| crystal | symmetry | system | experimental value | theory | remark | result |
|---|---|---|---|---|---|---|
| Li2O3Te | Cc, #9 | biaxially strained by +0.5% in the (100) plane | - | LDA | - | E_strained − E_unstrained 0.103 meV/atom; average in-plane stress (tensile positive) 0.554 GPa |
| L10 FePt | P4/mmm, #123 | under an applied pressure of 1.5 GPa | FePt (P4/mmm): ordered moment 2.8 μB (for Fe, by neutron diffraction, on a bulk sample) | WC | - | D(E) averaged from about 0.2 eV below to about 0.2 eV above E_F 0.672 states/eV per atom; Fermi-surface average of v_F 4.911 10⁵ m/s; spin polarisation of the electronic states near the Fermi level -44.11 %; max. atomic spin moment m_s 3.004 Bohr magnetons |
| MgO2Zn | P-6m2, #187 | biaxially strained by -1.5% in the (10-10) plane | - | r2SCAN+D3(BJ) | - | volume per atom 10.9 Å³ per atom |
| AlAsIn2N2 | P3m1, #156 | - | - | LDA | - | enthalpy of formation -0.27 eV/atom |
| LaSe4V | P-6m2, #187 | - | - | PBE+D3(BJ) | - | spin polarisation of the electronic states near the Fermi level 99.55 %; max. atomic spin moment m_s 1.903 Bohr magnetons |
| PtCoNi6 | P4/mmm | - | - | LDA | - | net spin moment 0.68 μ_B/atom |
| NbO6ScSr2 | I4/m, #87 | under uniaxial strain of +3% in the [100] direction, other dimensions fixed | - | r²SCAN | doubtful: the result may have an error that comes from the set-up or the analysis | electron effective mass m* 0.78 m₀ |
| AsGaInN | R3m, #160 | - | - | PBE | - | enthalpy of formation -0.07 eV/atom |
| Sn2V | P6422, #181 | +2.4% [0001] uniaxial strain | - | PBEsol | - | a-axis length 5.185 Å; lattice parameter c 7.459 Å; D_calc 8.271 g/cc; avg. NN distance r_NN 2.896 Å; minimum first-shell distance around Sn 2.896 Å; maximum distance from Sn to its first-shell neighbors 3.040 Å |
| YCuOS | Pmm2 | +2.4% biaxial strain in the (001) plane | - | PBE | without LO-TO splitting | highest optical phonon frequency at Γ 397 cm-1 |
| Ge3C | P3m1 | - | - | RPBE | - | calculated band-gap energy 0.00 eV |
| Al6Co2RhRu3 | Cmmm, #65 | biaxially strained by +0.8% in the (001) plane | - | PBEsol | - | D(E) averaged from about 0.4 eV below to about 0.4 eV above E_F 0.641 states/eV per atom; E_strained − E_unstrained 1.882 meV/atom; average in-plane stress (tensile positive) 2.983 GPa |